DFT results

- tausonite (SrTiO3), +1% uniaxial strain along [001]: B3LYP theoretical band gap 3.50 eV [experiment: unstrained SrTiO3 (Pm-3m): band gap 3.2 eV (powder, photoelectrochemical photocurrent spectrum)]
- CdSnCl4, two-dimensional crystal: PBE theoretical band gap 3.04 eV
- Pb2SnTiO6 in P4mm, +1.2% uniaxial strain along [110]: PBE theoretical band gap 2.06 eV
- Sc4GaAlAs6 in P3m1, on the lattice of In4GaAlAs6: HSE03 theoretical band gap 1.48 eV